| formula | space group | case | experimental value | theory | remark | result |
|---|---|---|---|---|---|---|
| ordered Hf₀.₂₅Ti₀.₇₅O₂ | C2/m, #12 | Ga at the Ti position (site 2 of 2), with 16.7% gallium | - | GGA-PBEsol | - | lattice constant a 9.282 Å; lattice constant b 6.028 Å; lattice constant c 4.658 Å; mean distance from the doped site to its 6 nearest neighbours 1.997 Å; change in volume per atom 0.227 % |
| B20 cobalt monosilicide | P2₁3, #198 | Ga at the Si position, substitution level 1/16 | - | GGA-PBE | - | lattice constant a 4.443 Å; mean distance from the doped site to its 13 nearest neighbours 2.582 Å; change in volume per atom 0.952 % |
| InCu3O2 | P2 | (100) surface, 4.6 Å film | - | GGA-PBE | - | ionization energy 4.4 eV |
| hexagonal vanadium diboride | - | (112̄0) surface plane, thickness t = 6.0 Å | VB2 (P6/mmm): work function = 3.88 eV (probably effective work function, type uncertain, thermionic emission) | r²SCAN | - | work function 5.4 eV |
| SiCO₄ | C222₁, #20 | B at the C position, substitution level 1/4 | - | GGA-PBEsol | - | substitution energy -1.8 eV |
| B2 NiAl | Pm-3m | - | volume = 11.96 Å³/atom (diffraction) | GGA-PBEsol | - | volume 12 Å³ per atom |
| Li2TaNbO6 | R3 | - | - | MACE-MPA-0+D3(BJ) (machine-learned potential) | - | highest zone-centre vibration of the computed cell 889.5 cm⁻¹; energy of mixing from LiNbO3 and LiTaO3 in the R3c structure -6.309 meV/atom |
| BiSb₃Se₂Te₄ | Cm, #8 | (010) surface plane, thickness t = 4.2 Å | - | GGA-PBE | - | electron affinity 3.5 eV |
| Ru₃TiAl₂ | P3̄m1, #164 | - | - | MS2 | doubtful: it includes the strain energy of another functional's geometry | formation energy -0.8 eV per atom |
| Li4Mg | C2/m | - | - | r²SCAN | - | density of states within about 0.2 eV of the Fermi level 0.464 states/eV per atom |
| theta-Al2O3 | C2/m | neutral Al vacancy (4-fold site), 30-atom cell | - | GGA-PBEsol | - | net spin moment of the cell 2.999 μB; largest spin moment on one atom 0.613 μB |
| Sr₂OI₂ | Ibam, #72 | - | - | PBE+D3 | doubtful | hole mass (harmonic mean over directions) 1.022 m_e |
| monoclinic HfO2 | P21/c | (010) surface, 5.2 Å film | - | PET-OMat-S (machine-learned potential) | - | surface energy 2.4 J/m² |
| NbMo2CN2 | P3m1 | (11-20) surface, 8.8 Å film | - | GGA-PBE | - | work function 4.3 eV |
| ordered Sn₀.₂₅Ge₀.₇₅ | P3m1, #156 | P at the Sn position, with 25% phosphorus | - | LDA | - | density of states within about 0.4 eV of the Fermi level 0.229 states/eV per atom |
| TaWSi₄ | Cmmm, #65 | (010) surface plane, thickness t = 4.0 Å | - | GGA-PBEsol | - | surface energy 2.5 J/m² |
| ordered Mg₀.₄Cd₀.₄Hg₀.₂Te₀.₄Se₀.₆ | P1, #1 | - | - | GGA-PBEsol | - | volume 30 Å³ per atom |
| wurtzite gallium arsenide | - | - | GaAs (F-43m): volume = 22.59 Å³/atom (diffraction) | GFN1-xTB (tight binding) | - | volume 24 Å³ per atom |
| GaAlN2 | P3m1 | - | - | GGA-PBE | - | volume 11 Å³ per atom |
| ordered Cs₀.₅Rb₀.₅PbCl₁.₅I₀.₅Br | Pmm2, #25 | - | - | r²SCAN | - | electron effective mass 0.25 electron masses |
| ordered In₀.₅Ga₀.₅AlO₃ | Cm, #8 | neutral Ga on the Al site (4-fold site), 30 atoms per supercell, pure elements as reference | - | WC | doubtful: it includes the strain energy of another functional's geometry | formation energy 2.6 eV |
| ordered Sn₀.₁Ge₀.₉ | Cm, #8 | P at the Ge position (site 8 of 9), substitution level 1/27 | - | PET-OMat-S (machine-learned potential) | - | substitution energy 0.3 eV |
| LiCu2F5 | Cmcm | (001) surface, 9.7 Å film | - | GGA-PBEsol | - | density of states within about 0.2 eV of the Fermi level 0.260 states/eV per atom; spin polarisation near the Fermi level -91.71 %; largest spin moment on one atom 0.714 μB |
| indium nitride | - | (112̄0) surface plane, thickness t = 3.5 Å | InN (P63mc): electron affinity = 5.8 eV (approximate value) | GGA-PBE | - | electron affinity 4.3 eV |